| Crystal | Space group | System | Method | Remark | Formation energy [eV/atom] | measured |
|---|---|---|---|---|---|---|
| ordered Ga0.5In0.5As | P4/mmm | - | PBEsol | - | 0.11 | - |
| PbHfO3 | P4mm | - | rSCAN | doubtful: it includes the strain energy of another functional's geometry | -2.89 | - |
| ordered In1.5Ga0.5O3 | R3 | - | WC | doubtful: it includes the strain energy of another functional's geometry | -1.68 | - |
| CoAg2Al | P3m1 | spins ferromagnetic | PBE | - | 0.04 | - |
| Zr2FeAu3 | R-3m | - | PET-OMat-S (machine-learned potential) | - | -0.16 | - |
| MgZnW2O8 | P2 | - | optB88-vdW | doubtful: it includes the strain energy of another functional's geometry | -2.49 | - |
| CrMoO6 | P4/mmm | - | PBE | - | -1.54 | - |
| VNb2TaO8 | Pm | - | WC | doubtful: it includes the strain energy of another functional's geometry | -2.71 | - |
| RhCo | R-3m | - | PBEsol | doubtful: it includes the strain energy of another functional's geometry | 0.10 | - |
| ordered Sc0.5Ga0.375Al0.125N | P3m1 | - | LDA | doubtful: it includes the strain energy of another functional's geometry | -1.50 | - |
| ZrSi3O8 | R3m | - | revPBE | - | -2.68 | - |
| Ge2Ga2Te5 | P-3m1 | - | LDA | - | -0.14 | - |
| HfPtSe2Te2 | - | two-dimensional structure | r2SCAN | - | -0.80 | - |
| Zr3MoSi4 | Pm | - | PBEsol | doubtful: it includes the strain energy of another functional's geometry | -0.79 | - |
| La2TiMnS6 | Fm-3m | - | PBE | doubtful: it includes the strain energy of another functional's geometry | -1.42 | - |
| W2MoO9 | P-3m1 | - | TPSS | doubtful: it includes the strain energy of another functional's geometry | -1.96 | - |
| Na2Li2OSe | R3m | - | SevenNet-0 (machine-learned potential) | - | -1.15 | - |
| K4MoPtF12 | R-3m | - | r2SCAN | doubtful: it includes the strain energy of another functional's geometry | -2.63 | - |
| Ge2Si3C3Sn2 | P3m1 | - | PET-MAD-S 1.6 (machine-learned potential) | doubtful: it includes the strain energy of another functional's geometry | 0.42 | - |
| Cd5HgS3Te3 | P3m1 | - | PET-MAD-S 1.6 (machine-learned potential) | - | -0.56 | - |
| ZrMoSiGe | Pmmm | - | PBE | doubtful: it includes the strain energy of another functional's geometry | -0.23 | - |
| KClF4 | I4/mcm | - | r2SCAN | - | -1.57 | - |
| Pb4Sn2Nb2O13 | Imm2 | - | MACE-MPA-0 (machine-learned potential) | - | -1.97 | - |
| Ga2AlP3 | Cc | - | r2SCAN+rVV10 | doubtful: it includes the strain energy of another functional's geometry | -0.57 | - |
| Sr2CdOsO6 | Fm-3m | - | SCAN | doubtful: it includes the strain energy of another functional's geometry | -2.01 | - |
| LiFeC2O6 | R32 | - | PBE | - | -1.43 | - |
| TbNi9Ge4 | I4/mcm | - | PBE | - | -0.39 | - |
| NbMoN2 | P-3m1 | - | PBEsol | - | -0.94 | - |
| HfZr2Ta5Si4 | Cmm2 | - | LDA | doubtful: it includes the strain energy of another functional's geometry | -0.65 | - |
| B2 TiCu | Pm-3m | started as CsCl type | AM05 | doubtful: it includes the strain energy of another functional's geometry | -0.02 | TiCu (P4/nmm): formation enthalpy -19.2 kJ/mol, or -0.0995 eV/atom (powder, high-temperature calorimetry) |
| RuZrTiN3 | P3m1 | - | RPBE | doubtful: it includes the strain energy of another functional's geometry | -0.75 | - |
| PbSrHf2O6 | P4/mmm | - | WC | doubtful: it includes the strain energy of another functional's geometry | -3.20 | - |